First-principles data

Calculations on Al2LuLaO6 (space group P4/mmm) (at 1.5 GPa) with rSCAN yield an electron effective mass of 0.53 electron masses. With PET-OMat-S (machine-learned potential), we obtain for Nb5As6 (space group P63/mcm) (remark: without LO-TO splitting) a highest zone-center phonon of 258 cm⁻¹. In experiments on unstrained InSe (P-6m2), the highest zone-centre phonon is 226 cm⁻¹ (Raman scattering). Calculations on ε-InSe (space group P-6m2) (+3% biaxial strain in the (0001) plane) with PET-OMAD-S+D3(BJ) (machine-learned potential) (remark: without LO-TO splitting) yield a highest zone-center phonon of 216 cm⁻¹. Calculations on Al6Cu2CoMn3 (space group P4/mmm) with DFT-PBEsol yield a density of states within about 0.4 eV of the Fermi level of 0.485 states/eV per atom, a spin polarisation near the Fermi level of -23.67 % and a largest spin moment on one atom of 2.037 μB.